r2SCAN+rVV10 predicts that Ca2PbI6 (calcium lead iodide) (space group R-3m, No. 166) has a rate of change of the band gap with pressure of 5.4 meV/GPa, a calculated ∂Eg/∂(ln V) of -0.07 eV, a calculated aV (lowest direct gap) of 0.84 eV and an inverse volume compressibility of 13.7 GPa.
r²SCAN gives AgInZrS4 (silver indium zirconium sulfide) (space group Imma, No. 74) a rate of change of the band gap with pressure of -17.2 meV/GPa, a calculated ∂Eg/∂(ln V) of 1.23 eV, a calculated aV (lowest direct gap) of 1.23 eV and an inverse volume compressibility of 71.8 GPa.
r2SCAN+rVV10 predicts that HI3O8 (space group P2_1/c, No. 14) has a rate of change of the band gap with pressure of -47.7 meV/GPa, a calculated ∂Eg/∂(ln V) of 1.53 eV, a calculated aV (lowest direct gap) of 1.31 eV and an inverse volume compressibility of 32.0 GPa.
r2SCAN+rVV10 predicts that MoSbOF9 (space group P21/c) has a rate of change of the band gap with pressure of 46.1 meV/GPa, a calculated ∂Eg/∂(ln V) of -0.83 eV, a calculated aV (lowest direct gap) of -0.84 eV and an inverse volume compressibility of 18.0 GPa.
r²SCAN gives RbBrF2 (space group R-3m, No. 166) a rate of change of the band gap with pressure of 25.8 meV/GPa, a calculated ∂Eg/∂(ln V) of -0.42 eV, a calculated aV (lowest direct gap) of -0.79 eV and an inverse volume compressibility of 16.2 GPa.
r²SCAN predicts that YAl2N3 (space group Cmc21) has a rate of change of the band gap with pressure of -2.3 meV/GPa, a calculated ∂Eg/∂(ln V) of 0.41 eV, a calculated aV (lowest direct gap) of -0.44 eV and an inverse volume compressibility of 176 GPa.
r²SCAN predicts that skutterudite Ir2Sn3Se3 has a rate of change of the band gap with pressure of 22.1 meV/GPa, a calculated ∂Eg/∂(ln V) of -2.30 eV, a calculated aV (lowest direct gap) of -2.30 eV and an inverse volume compressibility of 104 GPa.
r2SCAN+rVV10 gives Ba2TiS4 (barium titanium sulfide) (space group Pnma, No. 62) a rate of change of the band gap with pressure of -15.4 meV/GPa, a calculated ∂Eg/∂(ln V) of 0.57 eV, a calculated aV (lowest direct gap) of 0.57 eV and an inverse volume compressibility of 36.9 GPa.
r²SCAN gives Ba2SrF6 (barium strontium fluoride) (space group Immm, No. 71) a rate of change of the band gap with pressure of 64.2 meV/GPa, a calculated ∂Eg/∂(ln V) of -4.17 eV, a calculated aV (lowest direct gap) of -4.17 eV and an inverse volume compressibility of 64.9 GPa.
r²SCAN predicts that CaRuF5 (space group P21/c) has a rate of change of the band gap with pressure of 7.2 meV/GPa, a calculated ∂Eg/∂(ln V) of -0.36 eV, a calculated aV (lowest direct gap) of -0.08 eV, a d ln M/d ln V of 0.01 and an inverse volume compressibility of 50.2 GPa.
r2SCAN+rVV10 gives Al2Te2Se (space group Imm2) a rate of change of the band gap with pressure of -119 meV/GPa, a calculated ∂Eg/∂(ln V) of 3.43 eV, a calculated aV (lowest direct gap) of 3.43 eV and an inverse volume compressibility of 28.7 GPa.
r2SCAN+U predicts that La2NiPtO6 (lanthanum nickel platinum oxide) (space group C2/m, No. 12) has a rate of change of the band gap with pressure of 13.1 meV/GPa, a calculated ∂Eg/∂(ln V) of -2.20 eV, a calculated aV (lowest direct gap) of -3.46 eV, a d ln M/d ln V of 0.09 and an inverse volume compressibility of 168 GPa.
r2SCAN+rVV10 predicts that AuInSe2 (gold indium selenide) (space group I-42m, No. 121) has a rate of change of the band gap with pressure of -9.9 meV/GPa, a calculated ∂Eg/∂(ln V) of 0.25 eV, a calculated aV (lowest direct gap) of -2.35 eV and an inverse volume compressibility of 25.6 GPa.
r2SCAN+U+rVV10 predicts that CsTlMn2Cl6 (cesium thallium manganese chloride) (space group C2/c, No. 15) has a rate of change of the band gap with pressure of -13.0 meV/GPa, a calculated ∂Eg/∂(ln V) of 0.12 eV, a calculated aV (lowest direct gap) of 0.12 eV, a d ln M/d ln V of 0.01 and an inverse volume compressibility of 9.6 GPa.
r²SCAN predicts that ErAgSe2 (erbium silver selenide) (space group P2_12_12_1, No. 19) (remark: 4f levels left out) has a rate of change of the band gap with pressure of -48.4 meV/GPa, a calculated ∂Eg/∂(ln V) of 2.84 eV, a calculated aV (lowest direct gap) of 2.84 eV and an inverse volume compressibility of 58.7 GPa.
r²SCAN gives Ca2ScAlSe5 (calcium scandium aluminum selenide) (space group Cmc2_1, No. 36) a rate of change of the band gap with pressure of -49.3 meV/GPa, a calculated ∂Eg/∂(ln V) of 2.14 eV, a calculated aV (lowest direct gap) of 1.92 eV and an inverse volume compressibility of 43.4 GPa.
r²SCAN predicts that SrRhRuO6 (strontium rhodium ruthenium oxide) (space group P312, No. 149) has a rate of change of the band gap with pressure of -8.6 meV/GPa, a calculated ∂Eg/∂(ln V) of 0.76 eV, a calculated aV (lowest direct gap) of 0.51 eV, a d ln M/d ln V of 0.56 and an inverse volume compressibility of 87.8 GPa.
r2SCAN+U predicts that K2NaCo(NO2)6 (space group Fm-3) has a rate of change of the band gap with pressure of -4.3 meV/GPa, a calculated ∂Eg/∂(ln V) of 0.13 eV, a calculated aV (lowest direct gap) of 0.07 eV and an inverse volume compressibility of 31.3 GPa.
r2SCAN+rVV10 predicts that EuK2SiSe5 (space group P2_1/c, No. 14) has a rate of change of the band gap with pressure of 26.0 meV/GPa, a calculated ∂Eg/∂(ln V) of -0.75 eV, a calculated aV (lowest direct gap) of -0.74 eV, a d ln M/d ln V of 0.01 and an inverse volume compressibility of 28.9 GPa.
r²SCAN gives ZnK2SiO4 (space group Pca2_1, No. 29) a rate of change of the band gap with pressure of 65.0 meV/GPa, a calculated ∂Eg/∂(ln V) of -4.49 eV, a calculated aV (lowest direct gap) of -5.11 eV and an inverse volume compressibility of 69.0 GPa.
r²SCAN gives ordered ZnGe0.5Si0.5As2 (space group I-4, No. 82) a rate of change of the band gap with pressure of 36.1 meV/GPa, a calculated ∂Eg/∂(ln V) of -2.64 eV, a calculated aV (lowest direct gap) of -6.69 eV and an inverse volume compressibility of 73.3 GPa.
r²SCAN predicts that KBS2 (space group R-3c) has a rate of change of the band gap with pressure of -65.9 meV/GPa, a calculated ∂Eg/∂(ln V) of 1.10 eV, a calculated aV (lowest direct gap) of 1.10 eV and an inverse volume compressibility of 16.7 GPa.
r²SCAN predicts that SrAg2O2 (strontium silver oxide) (space group I4_1/amd, No. 141) has a rate of change of the band gap with pressure of -4.2 meV/GPa, a calculated ∂Eg/∂(ln V) of 0.27 eV, a calculated aV (lowest direct gap) of 0.27 eV and an inverse volume compressibility of 64.7 GPa.
r2SCAN+U gives BaCoF5 (barium cobalt fluoride) (space group C2/m, No. 12) a rate of change of the band gap with pressure of 3.7 meV/GPa, a calculated ∂Eg/∂(ln V) of -0.21 eV, a calculated aV (lowest direct gap) of -0.28 eV, a d ln M/d ln V of 0.02 and an inverse volume compressibility of 58.3 GPa.
r²SCAN predicts that scheelite gadolinium vanadate has a rate of change of the band gap with pressure of 4.9 meV/GPa, a calculated ∂Eg/∂(ln V) of -0.74 eV, a calculated aV (lowest direct gap) of -0.74 eV, a d ln M/d ln V of 0.02 and an inverse volume compressibility of 151 GPa. In the lab, GdVO4 (I41/amd) shows a bulk modulus of 114.6 GPa (powder, ultrasonic measurements).
r2SCAN+U gives Y2BiFeO7 (yttrium bismuth iron oxide) (space group Imma, No. 74) a rate of change of the band gap with pressure of 13.3 meV/GPa, a calculated ∂Eg/∂(ln V) of -2.27 eV, a calculated aV (lowest direct gap) of -2.75 eV, a d ln M/d ln V of 0.02 and an inverse volume compressibility of 171 GPa.
r2SCAN+rVV10 gives C12H10Br2N2 (space group P2_1/c, No. 14) a rate of change of the band gap with pressure of -133 meV/GPa, a calculated ∂Eg/∂(ln V) of 1.65 eV, a calculated aV (lowest direct gap) of 1.65 eV and an inverse volume compressibility of 12.4 GPa.
r2SCAN+U gives Ba2YFeO6 (barium yttrium iron oxide) (space group Fm-3m, No. 225) a rate of change of the band gap with pressure of 38.9 meV/GPa, a calculated ∂Eg/∂(ln V) of -5.52 eV, a calculated aV (lowest direct gap) of -5.51 eV, a d ln M/d ln V of 0.82 and an inverse volume compressibility of 142 GPa.
r²SCAN predicts that BaSr(CO3)2 (space group C2/c) has a rate of change of the band gap with pressure of 78.6 meV/GPa, a calculated ∂Eg/∂(ln V) of -4.70 eV and an inverse volume compressibility of 59.8 GPa.
r2SCAN+rVV10 predicts that C4H9NaO7 (space group P-1, No. 2) has a rate of change of the band gap with pressure of -38.7 meV/GPa, a calculated ∂Eg/∂(ln V) of 0.75 eV, a calculated aV (lowest direct gap) of 0.89 eV and an inverse volume compressibility of 19.3 GPa.
r2SCAN+rVV10 gives Cs2LiVS4 (cesium lithium vanadium sulfide) (space group Fddd, No. 70) a rate of change of the band gap with pressure of -33.2 meV/GPa, a calculated ∂Eg/∂(ln V) of 0.57 eV, a calculated aV (lowest direct gap) of 0.57 eV and an inverse volume compressibility of 17.2 GPa.
r²SCAN predicts that Fr2AgAlF6 (space group Fm-3m) has a rate of change of the band gap with pressure of 19.0 meV/GPa, a calculated ∂Eg/∂(ln V) of -0.96 eV, a calculated aV (lowest direct gap) of -0.96 eV and an inverse volume compressibility of 50.4 GPa.